r2SCAN+rVV10 gives BaAg2ZrS4 (I222) (remark: without LO-TO splitting) a maximum zone-center phonon frequency (no LO-TO splitting) of 357 cm^-1.
DFT (r2SCAN) predicts that ZrGa2 (Cmmm) (remark: without LO-TO splitting) has a maximum zone-center phonon frequency (no LO-TO splitting) of 245 cm^-1.
r2SCAN+rVV10 predicts that Sn3WO6 (C2/c) (remark: without LO-TO splitting) has a maximum zone-center phonon frequency (no LO-TO splitting) of 906 cm^-1.
r2SCAN+rVV10 gives Sr2P7I (P213) (remark: without LO-TO splitting) a maximum zone-center phonon frequency (no LO-TO splitting) of 465 cm^-1.
r2SCAN+rVV10 predicts that CdGa2Cl8 (C2/m) (remark: without LO-TO splitting) has a maximum zone-center phonon frequency (no LO-TO splitting) of 416 cm^-1.
DFT (r2SCAN) predicts that SrSi2B2O8 (Pnma) (remark: without LO-TO splitting) has a maximum zone-center phonon frequency (no LO-TO splitting) of 1175 cm^-1.
DFT (r2SCAN) predicts that RbCo2Se3 (Cmcm) (remark: without LO-TO splitting) has a maximum zone-center phonon frequency (no LO-TO splitting) of 309 cm^-1.
r2SCAN+U gives Ba3TiTa2O9 (P-1) (remark: has imaginary modes; without LO-TO splitting) a maximum zone-center phonon frequency (no LO-TO splitting) of 755 cm^-1.
DFT (r2SCAN) predicts that Hg5O4Br2 (Ibam) (remark: without LO-TO splitting) has a maximum zone-center phonon frequency (no LO-TO splitting) of 575 cm^-1.
DFT (r2SCAN) gives BaCa2Si3O9 (P-1) (remark: without LO-TO splitting) a maximum zone-center phonon frequency (no LO-TO splitting) of 1069 cm^-1.
DFT (r2SCAN) gives LiGaSiO4 (Pna21) (remark: without LO-TO splitting) a maximum zone-center phonon frequency (no LO-TO splitting) of 1056 cm^-1.
DFT (r2SCAN) predicts that Hf2Hg (I4/mmm) (remark: without LO-TO splitting) has a maximum zone-center phonon frequency (no LO-TO splitting) of 160 cm^-1.
r2SCAN+U gives ZnVF6 (P-1) (remark: without LO-TO splitting) a maximum zone-center phonon frequency (no LO-TO splitting) of 650 cm^-1.
r2SCAN+rVV10 gives ordered BaTe0.5Se0.5 (R-3m) (remark: without LO-TO splitting) a maximum zone-center phonon frequency (no LO-TO splitting) of 122 cm^-1.
DFT (r2SCAN) predicts that calcium silicon nitride (I-42d) (remark: without LO-TO splitting) has a maximum zone-center phonon frequency (no LO-TO splitting) of 925 cm^-1.
DFT (r2SCAN) predicts that SrNb2V2O11 (R-3m) (remark: has imaginary modes; without LO-TO splitting) has a maximum zone-center phonon frequency (no LO-TO splitting) of 1025 cm^-1.
When V2O5 (P21/m) is measured, the highest zone-centre phonon is 1017 cm⁻¹ (powder, Raman spectroscopy). r2SCAN+rVV10 predicts that beta-vanadium(V) oxide (remark: without LO-TO splitting) has a maximum zone-center phonon frequency (no LO-TO splitting) of 1100 cm^-1.
r2SCAN+U predicts that Ba2Mn2O5 (Imma) (remark: without LO-TO splitting) has a maximum zone-center phonon frequency (no LO-TO splitting) of 602 cm^-1.
DFT (r2SCAN) predicts that Y2Cu2O2SeS (P4mm) (remark: without LO-TO splitting) has a maximum zone-center phonon frequency (no LO-TO splitting) of 540 cm^-1.
DFT (r2SCAN) predicts that Cs2RbInF6 (Fm-3m) (remark: has imaginary modes; without LO-TO splitting) has a maximum zone-center phonon frequency (no LO-TO splitting) of 507 cm^-1.
DFT (r2SCAN) predicts that Pd5Cu5B2 (F-43m) (remark: without LO-TO splitting) has a maximum zone-center phonon frequency (no LO-TO splitting) of 568 cm^-1.
DFT (r2SCAN) predicts that MnScGaS4 (Pnma) (remark: without LO-TO splitting) has a maximum zone-center phonon frequency (no LO-TO splitting) of 404 cm^-1.
DFT (r2SCAN) predicts that sodium metastannate (C2/c) (remark: without LO-TO splitting) has a maximum zone-center phonon frequency (no LO-TO splitting) of 589 cm^-1.
DFT (r2SCAN) predicts that La4Bi2O9 (P1) (remark: without LO-TO splitting) has a maximum zone-center phonon frequency (no LO-TO splitting) of 583 cm^-1.